BaMgOSe (Pm) was studied in SevenNet-l3i5 (machine-learned potential) (remark: without LO-TO splitting), where its ω_max(Γ) equals 555 cm-1. Within PBEsol, Ga3Al2AsSb4 (Imm2) (+6.75% shear strain between [100] and [001]) is found to have an average nearest-neighbor distance of 2.582 Å, a smallest first-neighbour distance of antimony of 2.602 Å and a maximum first-shell bond length around antimony of 2.689 Å. Within PET-OMat-S+D3(BJ) (machine-learned potential), NaCl-type YbSe is found to have a mean atomic volume of 22 Å^3/atom. Measurements on it find a volume of 22.67 Å³/atom (diffraction). Within MS2, MgHg2ZnS4 (Pmm2, orthorhombic) is found to have a calculated E_g of 1.0 eV. SiZrO4 (P-4m2, tetragonal) was studied in PBEsol, where its D_calc equals 5.087 g cm⁻³, its average nearest-neighbor distance equals 1.882 Å, its unit cell dimension a equals 3.317 Å, its lattice constant c equals 5.439 Å and its mean bond length between the Si site and its 4 nearest neighbours equals 1.817 Å. As measured, SiZrO4 (zircon, I41/amd) has a density of 4.7 g/cm³ (mineral). TaW (Cmmm, orthorhombic) (-1.2% equibiaxial strain in (001)) was studied in PBEsol, where its density of electronic states g(E) within roughly 0.2 eV on either side of the Fermi level equals 0.695 states/eV per atom, its mean carrier speed at the Fermi energy equals 6.787 10⁵ m/s, its E_strain equals 4.864 meV per atom and its mean in-plane stress σ_∥ (positive = tensile) equals -4.141 GPa. MoSiC2 (P3m1, trigonal) (-1.5% equibiaxial strain in (0001)) was studied in PET-OMat-S (machine-learned potential), where its mean atomic volume equals 11 Å^3/atom. IrRu7Ge2Si6 (Pm) was studied in PET-OMat-S (machine-learned potential), where its frequency of the lowest Γ-point optical mode (negative values denote imaginary frequencies) equals 72.57 cm-1.